According to PBEsol, Ga3SbAs2 (I-4m2) has a mean atomic volume of 24.6 Å³ per atom. At the r2SCAN level, μ-Co6Nb7 (P = 16 GPa) shows a mean atomic volume of 13.2 Å³ per atom. At the r²SCAN+D3(BJ) level, C30H18 (P2_1/c) (P = 4 GPa) shows a mean atomic volume of 7.8 Å³ per atom. Experiment gives C30H18 (P21/c) at ambient pressure a volume of 9.30 Å³/atom (100 K, diffraction). According to r²SCAN+SOC, Al5Cu2Ni2Rh (P4mm) (ε_biax = +1% in the (001) plane) has a mean atomic volume of 12.6 Å³ per atom. At the LDA level, zinc telluride (ZnTe) (P6_3/mmc) shows a mean atomic volume of 27.4 Å³ per atom. Experimentally, ZnTe (F-43m) has a volume of 28.22 Å³/atom (diffraction). According to PET-OMAD-S (machine-learned potential), Al3Ti5C (P6_3/mcm) has a mean atomic volume of 14.9 Å³ per atom. At the PET-OMAD-S (machine-learned potential) level, MgBeGe2P4 (I-4) shows a mean atomic volume of 19.5 Å³ per atom. At the PET-MAD-S 1.6+D3(BJ) (machine-learned potential) level, MgSrBa2S4 (P2/m) shows a mean atomic volume of 27.1 Å³ per atom. According to PET-OMAD-S (machine-learned potential), Zn2BeMg3S6 (Cm) has a mean atomic volume of 19.9 Å³ per atom. According to HSE06, InLaS2 (R-3m) (P = 0.5 GPa) has a mean atomic volume of 28.7 Å³ per atom. At the r²SCAN+rVV10 level, Ge2ZnO3 (P2_1/m) shows a mean atomic volume of 14.2 Å³ per atom. According to r2SCAN, PbHgSSe (P2/m) (P = 1.5 GPa) has a mean atomic volume of 25.5 Å³ per atom.